Li2Y in Fd-3m, neutral Li-on-Y antisite, 24-atom cell, Y-rich by r2SCAN (remark: doubtful: it includes the strain energy of another functional's geometry) => defect formation enthalpy ΔHf -0.35 eV
ordered Hf0.5Ti0.5B2 in P6/mmm, hexagonal by LAK => D(E) averaged from about 0.4 eV below to about 0.4 eV above EF 0.123 states/eV per atom
ordered Zr0.5Ti0.5Si in Pmn21, orthorhombic by PBEsol => D(E) averaged from about 0.2 eV below to about 0.2 eV above EF 0.302 states/eV per atom
Ga4Al3As7 (gallium aluminum arsenide) in Cm, monoclinic, Si_Al (site 2 of 3), 1 in 6 by PBEsol (remark: doubtful: it includes the strain energy of another functional's geometry) => ΔE_sub 1.62 eV
ordered CdTe0.5S0.5 in P-4m2, tetragonal by PBEsol+D3(BJ) => electron effective mass 0.08 m₀
In2SeS in P63mc by MACE-MPA-0+D3(BJ) (machine-learned potential) => isotropic shear modulus μ (Hill approximation) 19.76 GPa, Young's modulus (Voigt–Reuss–Hill average) 49.96 GPa, elastic tensor component C11 76.57 GPa, elastic tensor component C12 28.96 GPa, elastic tensor component C13 15.09 GPa, elastic tensor component C33 54.71 GPa
2H-WTe2, nanosheet, 2 layers by SCAN => E_vac − E_VBM 4.73 eV
monoclinic Ag2CO3, Ag_i^{×}, 36-atom cell, from the pure elements by r2SCAN (remark: doubtful: it includes the strain energy of another functional's geometry) => defect formation enthalpy ΔHf 2.74 eV
rocksalt MgSe in Fm-3m, cubic, P_Se, 1 in 27 by PBE+D3 => net magnetic moment of the simulation cell (spin only) 0.935 μB, max. atomic spin moment ms 0.354 μB
ordered Cs0.25K0.75 in Fm-3m, cubic by SCAN => D(E) averaged from about 0.4 eV below to about 0.4 eV above EF 0.837 states/eV per atom
Co-Cu-Al compound CoCuAl4 in P4/mmm, tetragonal, V_Cu^{×}, 24-atom cell by PBEsol => D(E) averaged from about 0.4 eV below to about 0.4 eV above EF 0.459 states/eV per atom
hexagonal MoP(11-20) surface, 11.2 Å film by WC => electron work function 4.62 eV
CoNi3Ge2Si2 in Pm by RPBE => D(E) averaged from about 0.4 eV below to about 0.4 eV above EF 0.354 states/eV per atom
CsCl-type CsBr in Pm-3m, cubic by PBEsol => volume 38.0 Å³ per atom
KNa5Sb2O8 in P2, monoclinic by MACE-MPA-0+D3(BJ) (machine-learned potential) => K0 71 GPa
SiO2 in I-4 by PBE => volume 16.6 Å³ per atom; vs lab value: SiO2 (P3221): volume = 12.54 Å³/atom (diffraction)
Ba2NbTiO6 in P4/mmm, Ta substituting for Ti, 1 in 4 by PBEsol => D(E) averaged from about 0.4 eV below to about 0.4 eV above EF 0.219 states/eV per atom
CoFe, (110) film, about 8 Å thick, with Pt for the outermost Fe by r2SCAN => D(E) averaged from about 0.2 eV below to about 0.2 eV above EF 0.703 states/eV per atom, DOS spin polarization near EF -64.76 %, max. atomic spin moment ms 3.046 μB
phenacite-type Ge3N4 by PET-MAD-S 1.6 (machine-learned potential) => ΔHf -0.19 eV per atom; vs lab value: Ge3N4 (phase not stated): formation enthalpy = -68.2 kJ/mol (298 K)
NaScZn4N4 in P2/m, neutral Zn vacancy (4-fold site), 30-atom cell by PBEsol (remark: doubtful: the moment doesn't fit the electron count, so bands are partly filled on this k-mesh) => net magnetic moment of the simulation cell (spin only) 0.682 μB, max. atomic spin moment ms 0.229 μB
ordered AgBr0.75Cl0.25 in Pm-3m, cubic by LDA (remark: doubtful: it includes the strain energy of another functional's geometry) => energy relative to the composition-weighted average of AgBr and AgCl in their Fm-3m forms 6.392 meV/atom
ordered Al0.75In0.25 in I4/mmm, tetragonal by PET-OMat-S (machine-learned potential) => ΔHf 0.14 eV per atom
Sr4PtAu3As4 (strontium platinum gold arsenide) in P63/mmc, hexagonal by PBE (remark: doubtful) => D(E) averaged from about 0.4 eV below to about 0.4 eV above EF 0.179 states/eV per atom, energy relative to the composition-weighted average of SrPtAs and SrAuAs in their P63/mmc forms -8.787 meV/atom
MgFe2O3 (magnesium iron oxide) in I4/mmm, tetragonal by PBE => calculated band gap Eg 0.00 eV
Hf2CSn MAX phase, Sb_Sn, 1 in 8 by PET-MAD-S 1.6 (machine-learned potential) => ΔE_sub -0.15 eV
theta-Al2O3(100) surface, 5.8 Å film by PBE => E_vac − E_VBM 6.97 eV
Ir-Cu-Al compound IrCu2Al3 in C2/m, monoclinic, Ge_Al (14-fold site), 1 in 12 by PBEsol => ΔE_sub 1.46 eV
HfSSe in P3m1, trigonal, nanosheet, 3 layers by LDA (remark: doubtful) => E_vac − E_VBM 5.82 eV
Co-Ni compound Co2Ni3 in Immm, orthorhombic, (001) surface, 12.2 Å film by PBEsol => surface energy per unit area 2.97 J/m2
Y-Pd-Pb compound Y2Pd2Pb in P4/mbm, tetragonal, (100) surface, 7.7 Å film by PET-OMat-S (machine-learned potential) => surface energy per unit area 0.98 J/m2
Ge3C in R3m, rhombohedral, P_Ge (site 9 of 12), 8.33% P by r2SCAN => D(E) averaged from about 0.4 eV below to about 0.4 eV above EF 0.129 states/eV per atom
CaBe2CS in P3m1, trigonal, P_S, under +1.2% of biaxial strain in the (0001) plane (on the ordered crystal's own axes), 1 in 6 by PBE (remark: doubtful) => net magnetic moment of the simulation cell (spin only) 0.134 μB, max. atomic spin moment ms 0.010 μB